Formula; Space group; Case; experiment; Functional; Remark; Result
TiWTaN3; P-6, no. 174; -; -; DFT-PBEsol; -; ΔEf -1.21 eV atom⁻¹
Hf4C3N; Pm-3m, no. 221; -; -; DFT-PBEsol; -; ΔEf -1.32 eV atom⁻¹
Mg3P2; P-3m1, no. 164; -; -; DFT-PBEsol; -; static k value 21.0
Ge-I; -; -; shear modulus 53.82 GPa (298 K, quasi-isotropic), Young's modulus 136 GPa (diamond, isotropic polycrystal average), C11 128.5 GPa (single crystal, 298 K, adiabatic), C12 49.4 GPa (298 K), C44 67.1 GPa (diamond structure), Poisson's ratio 0.207 (isotropic average of measured elastic constants); DFT-PBE; -; "G_VRH 44.04 GPa; VRH Young's modulus 106.2 GPa; stiffness matrix element C11 104.4 GPa; stiffness matrix element C12 37.87 GPa; stiffness matrix element C44 53.14 GPa; Hill-averaged Poisson ratio 0.205"
Pb2GeSe3; P-3m1; -; -; DFT-PBEsol; doubtful; "stiffness matrix element C44 54.64 GPa; Hill-averaged Poisson ratio 0.243; longitudinal wave speed cL in a polycrystal 3.654 km s⁻¹; S-wave velocity of the polycrystalline material 2.130 km s⁻¹; ΘD (elastic) 237.8 K"
In2Cs2Br3F3; R3m, no. 160; -; -; DFT (LDA); -; V/N 25.9 A^3/atom
SnTi2CdO6; R3, no. 146; -; -; DFT-PBEsol; -; ΔEf -2.35 eV atom⁻¹
ZrHfCaBaO6; F-43m, no. 216; -; -; DFT-PBEsol; -; V/N 14.0 A^3/atom
ordered Ge0.5Si4.5C; Pm, no. 6; +1% uniaxial strain along [100]; -; PET-OMAD-S (machine-learned potential); -; V/N 16.3 A^3/atom
Si4C; C2/m, no. 12; -; -; DFT-PBEsol; -; V/N 16.1 A^3/atom
LuBiAl2O6; P4/mmm; -; -; HSE06@PBE; -; calculated min. direct gap 4.333 eV
In2AlN3; Imm2; -3.6% uniaxial strain along [001]; -; DFT-PBEsol; -; "longest Al–X distance (X = first-shell neighbor) 1.945 Å; avg. transverse strain εT 1.424 %"
CuAl2-type NiZr2; -; -; -; DFT (r2SCAN); -; average DOS within approximately ±0.2 eV of the Fermi level 0.940 states/eV per atom
rhombohedral AlF3; -; -; volume 10.90 Å³/atom (diffraction); PET-OMat-S+D3(BJ) (machine-learned potential); -; V/N 11.0 A^3/atom
B3N2P; Imm2, no. 44; -; -; GFN1-xTB (tight binding); -; V/N 7.8 A^3/atom
In3Pd5; Pbam, no. 55; +0.5% biaxial strain in the (010) plane; -; PET-OMat-S (machine-learned potential); -; "total energy per atom referenced to zero strain 0.499 meV atom⁻¹; mean in-plane stress (negative in compression) 0.911 GPa"
Hf2SrBaO6; P4/mmm, no. 123; -; -; PBE+D3(BJ)-ATM; -; V/N 14.4 A^3/atom
Ti2VCN2; Imm2; -; -; PET-OMAD-S (machine-learned potential); -; ΔEf -1.44 eV atom⁻¹
Pb2MgS2Se; P3m1, no. 156; on the lattice of MgCd2S2Se; -; DFT-PBEsol; -; "⟨dNN⟩ 2.537 Å; average distance from the Pb site to its 4 nearest neighbors 2.694 Å"
GeTi3O8; P312; -4.5% uniaxial strain along [0001]; -; PET-OMat-S+D3(BJ) (machine-learned potential); -; "total energy per atom referenced to zero strain 9.713 meV atom⁻¹; σ (uniaxial, tension positive) -2.946 GPa"
HgSnS2; P-6m2, no. 187; -; -; DFT (r2SCAN); doubtful: it includes the strain energy of another functional's geometry; ΔEf -0.12 eV atom⁻¹
AgAuF4; I4/mcm; -2% biaxial strain in the (001) plane; unstrained AgAuF4 (I4/mcm): volume 15.12 Å³/atom (diffraction); vdW-DF-cx; -; V/N 14.5 A^3/atom
PbBaN2C2S2Cl2; Pm, no. 6; -2.4% uniaxial strain along [010], other dimensions held; -; DFT-PBEsol; doubtful; harmonic mean of the directional hole effective masses 0.893 mₑ
MgZnAl4O8; F-43m; -; -; DFT-PBEsol; -; calculated min. direct gap 4.426 eV